* Cr2Te3 (No. 148): PBEsol density of states within about 0.2 eV of the Fermi energy 0.342 states/eV per atom, near-EF spin polarization 70.71 %, highest spin magnetic moment among all atomic sites 2.981 μB [experiment: Cr2Te3 (trigonal, Cr-deficient NiAs-type, P-31c): ordered moment 2.6 μB (for Cr, neutron diffraction)]
* GaBP2 (No. 156), +1% (0001) biaxial strain: PW91 strain energy 2.274 meV/atom, avg. in-plane stress (+ = tension) 2.261 GPa
* Zn6CN2Te (Pmn21), +3.6% biaxial strain in the (100) plane: PBE effective mass of electrons 0.13 mₑ
* SrFePt (No. 74), +2.4% uniaxial deformation along [100], cell otherwise fixed: PBEsol mean nearest-neighbour distance 2.831 angstrom, distance from strontium to the closest atom in its first coordination shell 3.140 angstrom, distance from strontium to the furthest atom in its first coordination sphere 3.423 angstrom
* TiO2 (Fd-3m): WC calculated minimum vertical band gap 3.359 eV [experiment: TiO2 (anatase, I41/amd): smallest direct gap 3.5 eV]
* HfZr2O6 (No. 5), -1.2% uniaxial strain parallel to [100]: PBE (remark: doubtful) orientationally averaged effective hole mass (harmonic average) 2.480 mₑ
* fluorite-type LuH2 (Fm-3m), +0.75% biaxial strain in the (110) plane: r2SCAN (remark: without LO-TO splitting) highest optical phonon frequency at Γ 1209 1/cm [experiment: unstrained LuH2 (Fm-3m): highest zone-centre phonon 1200 cm⁻¹ (powder, Raman spectroscopy)]
* Pb3ZnS2Se2 (No. 156): PBEsol calculated minimum vertical band gap 1.425 eV